First-principles data

With PBE, we obtain for tetragonal HfSnO4 [P-4m2] (remark: doubtful: it includes the strain energy of another functional's geometry) a heat of formation of -2.42 eV atom⁻¹.

Calculations on perovskite-type RbNbO3 [Amm2] (+2.4% uniaxial strain along [001], other dimensions held) with rev-vdW-DF2 yield a computed minimum direct energy gap of 3.217 eV.

With PBEsol, we obtain for Chevrel-phase LiMo6Se8 an average volume per atom of 19.7 Å^3/atom.

When MnTiO3 (R-3) is measured, the volume is 10.89 Å³/atom (diffraction). With r2SCAN, we obtain for LiNbO3-type manganese titanate an average volume per atom of 10.7 Å^3/atom.

In experiments on GaN (P63mc), the band gap is 3.3 eV (0 K, direct). With PBEsol, we obtain for wurtzite gallium nitride [P63mc] a computed band gap of 2.06 eV.

Calculations on GeSi2 [Cm] (+2% uniaxial strain along [010]) with LDA yield a computed band gap of 0.30 eV.

Calculations on monoclinic CoSn2P2O10 [P21/c] with r2SCAN yield a net spin moment of 0.20 μB/atom.

With PBE, we obtain for CdZnSeTe [P3m1] (remark: doubtful: so small a gap may close between the k-points) a computed band gap of 0.08 eV.

With r2SCAN, we obtain for monoclinic YLuTa2O8 [C2] a computed minimum direct energy gap of 4.718 eV.

With LDA, we obtain for TiSSe [P63mc] a heat of formation of -1.18 eV atom⁻¹.

Calculations on monoclinic SnPbGe3SiN8 [Pm] with rSCAN yield an electron band mass of 0.24 m₀.

With PBE+D3(BJ), we obtain for GeSn5N8 [Pm] (+4.5% shear strain between [001] and [010]) a strain energy per atom of 0.580 meV per atom and a shear component of the stress tensor of 1.390 GPa.

With GFN1-xTB (tight binding), we obtain for In4GaAlN6 [Cm] (-1% uniaxial strain along [001]) an average volume per atom of 15.5 Å^3/atom.

With PBE0@PBE, we obtain for tetragonal InGaAl2N4 [P-4m2] a computed minimum direct energy gap of 3.431 eV.

Calculations on trigonal PtNiCo3 [P3m1] with AM05 yield a computed band gap of 0.00 eV.

With PBEsol, we obtain for orthorhombic BaY2MnO5 [Immm] (+1.6% [100] uniaxial strain) a net spin moment of 0.46 μB/atom.

With PBEsol, we obtain for AgIO3 [P63] an orientationally averaged effective hole mass (harmonic average) of 2.721 m₀.

With r2SCAN+D4, we obtain for rhombohedral In5P3As2 [R3m] an average volume per atom of 26.6 Å^3/atom.

Calculations on AlB3N4 [Imm2] with r2SCAN+D3(BJ) yield a distance from aluminum to the furthest atom in its first coordination sphere of 1.687 Å.

Calculations on triclinic ScGaGeSiO7 [P1] ((001) plane strained biaxially by -3%) with optB88-vdW yield an orientationally averaged effective hole mass (harmonic average) of 1.534 m₀.

Measurements on BiScO3 (C2) find a volume of 13.73 Å³/atom (diffraction). Calculations on rhombohedral bismuth scandate (BiScO3) [R3c] with PBE yield an average volume per atom of 14.0 Å^3/atom.

With PBEsol, we obtain for monoclinic GaAlO3 [Cm] ((100) plane strained biaxially by +0.75%) an a-axis lattice constant of 11.98 Å, a b of 3.005 Å, a c-axis lattice parameter of 5.765 Å, a ρ of 4.776 g/cc, a mean distance to the closest neighbouring atom of 1.831 Å and a min. O–1NN distance of 1.782 Å.

Calculations on CaCdAsI [Pmm2] (at 1 GPa) with GLLB-SC yield an electron band mass of 0.23 m₀.

Calculations on tetragonal Nb4TiN5 [I4/mmm] with MACE-MPA-0 (machine-learned potential) yield an average volume per atom of 10.7 Å^3/atom.